Calculated properties

| formula | symmetry | case | measured | functional | remark | highest zone-center phonon frequency [cm⁻¹] |
|---|---|---|---|---|---|---|
| WMoSe3Te | P3m1, #156 | -0.75% uniaxial strain parallel to [1-100] | - | PET-OMat-S+D3(BJ) (machine-learned potential) | without LO-TO splitting | 342 |
| W2RuAl5 | P4/mmm | - | - | MACE-MPA-0 (machine-learned potential) | without LO-TO splitting | 329 |
| Mg2SnSiO6 | R3, #146 | - | - | SevenNet-0 (machine-learned potential) | without LO-TO splitting | 675 |
| wurtzite ZnSe | P63mc | - | ZnSe (zinc blende, F-43m): highest zone-centre phonon 205 cm⁻¹ (powder, 300 K, Raman scattering) | DFT (PBEsol) | without LO-TO splitting | 213 |
| Ga2TeSe | P3m1, #156 | biaxially strained by -0.8% in the (0001) plane | - | MACE-MPA-0+D3(BJ) (machine-learned potential) | without LO-TO splitting | 275 |
| Na3PAs2Cl2 | Fmm2 | - | - | PET-OMAD-S (machine-learned potential) | without LO-TO splitting | 469 |
| HfMoN2 | P-6m2, #187 | - | - | PET-OMat-S (machine-learned potential) | without LO-TO splitting | 561 |
| elpasolite Cs2LiLaCl6 | Fm-3m | +2.25% shear strain between [001] and [110] | - | DFT (PBEsol) | without LO-TO splitting | 275 |
| AlPO4 | I-4, #82 | +2.4% uniaxial strain parallel to [110] | - | AM05 | without LO-TO splitting | 1060 |
| L10 PdNi | - | - | - | PET-OMat-S (machine-learned potential) | without LO-TO splitting | 239 |
| Sb2NAs | P-4m2, #115 | - | - | DFT (PBE) | without LO-TO splitting | 300 |
| TiN | - | constrained to the ScN lattice | - | DFT (PBEsol) | without LO-TO splitting | 332 |